r2SCAN run on CdAlPSe (R3m, #160) finished: hole effective mass (harmonic mean over directions) = 0.345 m0, Hill shear modulus = 31.06 GPa, E_VRH = 81.09 GPa, stiffness matrix element C11 = 112.8 GPa, stiffness matrix element C12 = 44.17 GPa
r2SCAN run on Ru2GaP (P4/mmm, #123) finished: crystallographic density D_x = 9.761 g/cm^3, average nearest-neighbor distance ⟨d_NN⟩ = 2.528 Å, a = 2.926 Å, cell parameter along the c axis = 6.016 Å, Ga-site bond length averaged over the 14 nearest neighbours = 2.765 Å
TASK run on strontium hexafluorozirconate (SrZrF6) (Fm-3m, #225) finished: calculated band gap E_g = 8.88 eV
PBEsol+DMFT run on Sr3Ca3Co2CuAl3 (Cm, #8) finished: largest screened d-shell local moment in the paramagnetic phase = 0.192 μ_B, largest unscreened (instantaneous) d-shell local moment = 1.362 μ_B, mass enhancement m*/m = 1.133
SOGGA11 run on PbHgSe2 (P3m1) finished: average electron effective mass = 0.20 m0
vdW-DF2 run on Ta2Au3 (P4/nmm, #129) finished: E_form = 0.11 eV per atom
HSE12 run on YGaCO (R-3m), on the lattice of YAlCO finished: frequency of the lowest Γ-point optical mode (negative values denote imaginary frequencies) = 96.17 1/cm
HSE06 run on Cr3Si-type Nb3Sb, +2.4% biaxial strain in the (110) plane finished: cell volume per atom = 18.7 Å³ per atom; vs measured: unstrained Nb3Sb (Pm-3n): volume 18.24 Å³/atom (diffraction)
optB86b-vdW run on Sc2SnO5 (Cmc2_1, #36) (remark: doubtful: it includes the strain energy of another functional's geometry) finished: E_form = -2.96 eV per atom
PET-OMAD-S (machine-learned potential) run on TaNb2C3 (P-62c, #190) finished: Debye temperature from elastic constants = 518.7 K
PBEsol run on Ti2MoAlC2 (P3m1, #156) finished: E_form = -0.66 eV per atom
vdW-DF-cx run on CaSnN2 (I-42d) finished: average electron effective mass = 0.24 m0
PET-OMat-S+D3(BJ) (machine-learned potential) run on silicon monophosphide (SiP) (P-3m1, #164) finished: cell volume per atom = 19.3 Å³ per atom; vs measured: SiP (Cmc21): volume 20.64 Å³/atom (293 K, diffraction)
AM05 run on Fe3RuPt8 (C2/m) (remark: not the ground state) finished: net magnetic moment μ = 0.91 Bohr magnetons per atom
EAM (force field) run on Ta4Mo (R-3m, #166), +2.25% uniaxial strain along [11-20], other dimensions held (remark: without LO-TO splitting) finished: highest optical phonon frequency at Γ = 183 1/cm
WC run on Ag2SI4 (I4/m, #87) finished: average electron effective mass = 0.51 m0
BLYP+U run on Ba2ErPO6 (Fm-3m, #225) finished: net magnetic moment μ = 0.30 Bohr magnetons per atom
r2SCAN run on Sc2Zn3Ge (R-3m, #166) finished: intrinsic resistivity at 300 K = 26.9 μΩ cm
PBEsol run on K3LuBr6 (C2/m, #12) finished: E_form = -1.92 eV per atom
PBEsol run on Ti3Ru2Cu (P4/mmm, #123) finished: E_form = -0.52 eV per atom
MACE-MPA-0 (machine-learned potential) run on LaZrAs2 (R-3m, #166) finished: cell volume per atom = 24.3 Å³ per atom
HSE06 run on SnSi4C5 (Imm2) finished: calculated minimum direct band gap = 1.815 eV, hole effective mass (harmonic mean over directions) = 0.552 m0
PET-OMat-S (machine-learned potential) run on Pt5Sn (P-62m) finished: cell volume per atom = 16.4 Å³ per atom
PBEsol run on Zn4SSe3 (Cm, #8), -0.5% biaxial strain in the (001) plane finished: elastic strain energy = 0.347 meV per atom, half-trace of the in-plane stress tensor (compression negative) = -0.517 GPa
r2SCAN+D3(BJ) run on Ba2CuZn (R3m, #160) finished: Debye temperature from elastic constants = 107.0 K
CAM-B3LYP run on La2ScInO6 (R-3, #148), on the lattice of La2AlInO6 finished: calculated band gap E_g = 9.44 eV
r2SCAN run on KTlGeCl5Br (Imm2), on the lattice of RbTlGeCl5Br finished: average nearest-neighbor distance ⟨d_NN⟩ = 2.599 Å, K-site bond length averaged over the 12 nearest neighbours = 3.542 Å
HSE06 run on LiAgIn2Te4 (I-4, #82), on the lattice of LiAgGa2Te4 finished: calculated band gap E_g = 1.93 eV
MACE-MPA-0 (machine-learned potential) run on LaCu2Al3 (P6/mmm, #191) finished: Hill shear modulus = 49.33 GPa, E_VRH = 124.2 GPa, stiffness matrix element C11 = 136.4 GPa, stiffness matrix element C12 = 51.90 GPa, stiffness matrix element C13 = 59.84 GPa, stiffness matrix element C33 = 158.4 GPa
PBEsol run on LiBSe2 (I-42d, #122), at 3 GPa (remark: without LO-TO splitting) finished: highest optical phonon frequency at Γ = 640 1/cm
HSE06 run on KRb3Ge2As4 (Cm) finished: calculated band gap E_g = 1.57 eV
PBEsol0 run on Sr4SnS5 (R-3m, #166) (remark: without LO-TO splitting) finished: highest optical phonon frequency at Γ = 285 1/cm